DFT results

- 2H-silicon carbide, (0001) in-plane biaxial strain of -1.5%: DFT (PBEsol) cell volume per atom 10.1 Å^3/atom [lab value: unstrained SiC (P63mc): volume = 10.34 Å³/atom (diffraction)]
- B2NP [P-4m2], +3% uniaxial strain along [001]: GW (G₀W₀@LDA) calculated band gap 1.74 eV
- NbWSi4 [P4/mmm], on the lattice of VWSi4: DFT (PBEsol) electrical resistivity at 300 K 12.8 μΩ-cm
- rock salt potassium chloride, under 8 GPa: PET-OMAD-S (machine-learned potential) B0 55 GPa [lab value: KCl (NaCl structure, Fm-3m) at ambient pressure: bulk modulus = 17.4 GPa (298 K, adiabatic)]
- hexagonal tungsten carbide, under uniaxial strain of +2.4% in the [0001] direction: MACE-MPA-0 (machine-learned potential) cell volume per atom 10.3 Å^3/atom [lab value: unstrained WC (P-6m2): volume = 10.32 Å³/atom (diffraction)]
- Al3NP2 [P3m1], -0.8% biaxial strain in the (11-20) plane: r2SCAN meta-GGA cell volume per atom 16.7 Å^3/atom
- AlB2-type titanium diboride: DFT (PBE) density of states within about 0.4 eV of the Fermi energy 0.135 states/eV per atom
- purple plague (AuAl2) [Fm-3m], +2% biaxial strain in the (001) plane: SevenNet-l3i5 (machine-learned potential) cell volume per atom 18.8 Å^3/atom [lab value: unstrained AuAl2 (Fm-3m): volume = 18.00 Å³/atom (diffraction)]
- AuCu3-type In3Y [Pm-3m, no. 221], (001) in-plane biaxial strain of -1.5%: DFT (PBEsol) mass per unit volume 7.715 g/cm^3, average nearest-neighbor distance 3.180 Å, minimum distance from In to its nearest neighbors 3.180 Å, maximum first-shell In–neighbour separation r_max 3.221 Å, strain perpendicular to the (001) plane 1.023 %
- As2BGa2Sb [I-4m2, no. 119]: DFT (PBEsol) (remark: doubtful) density of states within about 0.2 eV of the Fermi energy 0.058 states/eV per atom
- CaPd2As2 [I4/mmm]: DFT (PBEsol) (remark: without LO-TO splitting) highest-frequency Γ mode without LO–TO splitting 251 cm-1
- C2K2O6Sr [R-3m, no. 166]: r²SCAN+D3(BJ) (remark: doubtful: it includes the strain energy of another functional's geometry) ΔEf -2.19 eV atom⁻¹
- cooperite (platinum monosulfide): r2SCAN meta-GGA cell parameter a 3.496 Å, c-axis length 6.111 Å, mass per unit volume 10.10 g/cm^3, average nearest-neighbor distance 2.322 Å, minimum distance from Pt to its nearest neighbors 2.322 Å, maximum first-shell Pt–neighbour separation r_max 2.322 Å [lab value: a = 3.469, c = 6.109 Å (tetragonal, B17), density = 10.26 g/cm³ (cooperite)]
- Zn4TeSe3 [P-43m]: DFT (PBEsol) B0 61 GPa
- ordered NiGe0.25Si0.75 [R3, no. 146]: PET-OMAD-S (machine-learned potential) (remark: without LO-TO splitting) highest-frequency Γ mode without LO–TO splitting 369 cm-1
- CHfMoNb [P-6m2, no. 187]: DFT (PBEsol) lowest zone-center optical phonon frequency (negative if imaginary) -40.12 cm-1